First-principles data

[r2SCAN meta-GGA] Sc-Mn-Ir compound Sc2Mn3Ir in C2/m: field gradient Vzz (Sc) = -1.14 ×10²¹ V/m², field gradient's asymmetry (Sc) = 0.23, quadrupole coupling size (Sc) = 6.06 MHz, highest NQR line (Sc) = 1.29 MHz
[r2SCAN+rVV10] K3NbTe2S2 in Fmm2: distance to the next valence band = 0.33 eV
[r2SCAN meta-GGA] barium zinc americium sulfide (BaZnAm2S5) in I4/mcm: states at the Fermi level = 0.62 per eV per atom
[r2SCAN meta-GGA] CeSeF in P4/nmm: electron mass (in the ab plane) = 0.47 m_e, electron mass (along c) = 1.5 m_e
[r2SCAN meta-GGA] Sc2ZrRh3 in Cmmm: mean Bader basin volume (Sc) = 10.2 Å³, mean Bader basin volume (Zr) = 13.1 Å³, mean Bader basin volume (Rh) = 22.8 Å³
[r2SCAN meta-GGA] Ba-Ga compound BaGa4 in I4/mmm: wavelength (dip in reflectance) = 740 nm, reflectance (dip in reflectance) = 56 %
[HSE06 hybrid DFT] calcium nickel arsenide (CaNi2As2) in I4/mmm: theoretical band gap = 0.00 eV; vs experiment: band gap 0 eV (a metal, no gap)
[r2SCAN meta-GGA] Sc-Mg-Zr compound ScMg3Zr3 in P63/m: absorption of a small sphere in water (400 to 700 nm) = 13 μm²/μm³, absorption of a small sphere in water (700 to 1350 nm) = 4.5 μm²/μm³